As measured, GaAs (F-43m) has a volume of 22.59 Å³/atom (diffraction). GFN1-xTB (tight binding) predicts that GaAs has a volume of 24.1 Å3/atom.

PET-MAD-S 1.6 (machine-learned potential) gives a Zn-for-Ga substitution (site 3 of 4) in monoclinic InGa4Sb5 in Cm (1 in every 12 substituted) an energy of substitution of 0.23 eV.

Measurements on Sb2Se3 (orthorhombic, Pbnm setting, Pnma) find an ionisation energy of 5.13 eV ((100) face, XPS valence band edge and secondary electron cut-off). HSE03 gives a 2D form of orthorhombic Sb2Se3 in Pnma (2 layers thick) an ionisation energy of 5.25 eV.

GGA-PBEsol predicts that tetragonal AgTe2Se in I4/mmm has an E_f of -0.02 eV per atom.

LDA gives neutral antisite Al on the Pd sublattice in trigonal PdNiAl3 in P3m1 (30 atoms per supercell) a N(E) within ~0.4 eV of EF of 0.220 states/eV per atom.

GGA-PBE predicts that neutral antisite Hf on the Ti sublattice (site 2 of 2) in trigonal HfTi2NbN4 in P3m1 (32 atoms per supercell) has an average outward relaxation of the first-neighbor shell around the defect of 0.038 Å and a largest displacement magnitude among host-lattice atoms of 0.040 Å.

PET-OMAD-S (machine-learned potential) gives rhombohedral In4GaAs4Sb in R3m a bulk modulus B0 of 53 GPa.

HSE predicts that tetragonal Pb2AlNbO6 in P4/mmm has a calculated largest energy gap near the Fermi level of 1.762 eV and a calculated E_LUMO − E_HOMO of 1.762 eV.